DFT results

| Compound | Symmetry | Functional | Remark | Result | expt. |
|---|---|---|---|---|---|
| WOSCl6 | P1 | rev-vdW-DF2 | - | theoretical band gap 0.20 eV | - |
| Hg<sub>6</sub>(PF<sub>6</sub>)Te<sub>4</sub>F<sub>3</sub> | P3m1, no. 156 | r2SCAN with independent particles and HSE06's gap, where absorption reaches 1 per μm | by direct transitions alone, 0.15 eV above the indirect gap | photon energy at which absorption reaches 1 per μm 3.07 eV | - |
| HfZr | P4/mmm, no. 123 | r²SCAN | - | formation energy 0.08 eV/atom | - |
| Zn<sub>2</sub>GaTaN<sub>4</sub> | I-42m, no. 121 | Slack's formula on r2SCAN's elastic constants | - | lattice thermal conductivity at 300 K by Slack's formula 8.3 W/(m K) | - |
| Mo<sub>2</sub>OsB<sub>2</sub> | Pnnm, no. 58 | r²SCAN | - | shear modulus 167.8 GPa; Young's modulus 432 GPa | - |
| Zr<sub>3</sub>Bi | Pm-3n, no. 223 | r²SCAN | - | density 8.71 g/cm³; energy above competing phases 58 meV/atom; cohesive energy 5.10 eV/atom; states at Fermi level 1.41 per eV per atom | - |
| TlAs | R-3m, no. 166 | r²SCAN | - | volume 26.8 Å³/atom | - |
| RbIBr<sub>2</sub> | P2<sub>1</sub>/m, no. 11 | r2SCAN+rVV10 | - | lowest optical vibration at Γ 9 cm⁻¹; highest vibration at Γ, with the longitudinal shift 203 cm⁻¹ | - |
| TiNbSbO6 | P21/c | r²SCAN | - | density 5.45 g/cm³; energy above competing phases 73 meV/atom; cohesive energy 5.98 eV/atom | - |
| Li<sub>2</sub>CuCoO<sub>4</sub> | Imma, no. 74 | r2SCAN+U | - | largest atomic moment 1.00 μB; magnetisation 0.00 T; lead of parallel spins over the best other order -25 meV per magnetic atom | - |
| Ba<sub>3</sub>Ag<sub>2</sub>Ge<sub>2</sub>Te | R-3m, no. 166 | r²SCAN | - | density 5.80 g/cm³; energy above competing phases 74 meV/atom; cohesive energy 3.57 eV/atom; states at Fermi level 0.67 per eV per atom | - |
| Ti6MoGe | R-3m | r²SCAN | - | theoretical band gap 0.00 eV | - |
| Cr<sub>2</sub>Ti<sub>2</sub>CN<sub>3</sub> | Imm2, no. 44 | r²SCAN | - | largest atomic moment 2.24 μB; magnetisation 0.79 T; size of the spin polarisation at Fermi level 71 %; lead of parallel spins over the best other order 5 meV per magnetic atom | - |
| Cd3SiO5 | P-43m | r²SCAN | - | net magnetic moment 0.00 μB/atom | - |
| BaPtS<sub>2</sub> | P4/mbm, no. 127 | HSE06 | - | theoretical least direct gap 2.53 eV | - |
| SrHf4(PO4)6 | R-3 | r2SCAN, of the electrons alone, at long wavelengths | - | refractive index 1.671; birefringence 0.010 | - |
| MgBe2F6 | C2 | r²SCAN | - | static dielectric constant 3.6 | - |
| rock-salt SnSe | Fm-3m | r2SCAN+rVV10 | - | formation energy -0.44 eV/atom | SnSe (Pnma): formation enthalpy = -21.7 kcal/mol (298 K, hot-zone calorimetry) |
| cotunnite HfO<sub>2</sub> | Pnma, no. 62 | DD-r2SCANH with spin-orbit coupling | - | excess of the least direct gap over the band gap by DD-r2SCANH 0.00 eV | - |
| TiCuSb | Cmcm | r2SCAN+rVV10 | - | volume 16.7 Å³/atom | - |
| LiAl(CN<sub>2</sub>)<sub>2</sub> | Pbcn, no. 60 | r²SCAN | - | electronic permittivity 3.48; lowest optical vibration at Γ 78 cm⁻¹; highest vibration at Γ, with the longitudinal shift 2320 cm⁻¹; total width of the hyperbolic ranges 567 cm⁻¹; lowest polar vibration 245 cm⁻¹ | - |
| Bi<sub>7</sub>Ta<sub>3</sub>O<sub>18</sub> | C2/m, no. 12 | HSE06, on the structure from r2SCAN, of the electrons alone, at long wavelengths | - | birefringence in HSE06 0.106; refractive index in HSE06 2.320 | - |
| half-Heusler YbNiSb | - | r²SCAN | - | volume 21.0 Å³/atom | volume = 20.23 Å³/atom (diffraction) |
| KPt<sub>2</sub>B<sub>2</sub> | I4/mmm, no. 139 | PBEsol | - | volume 17.4 Å³/atom | - |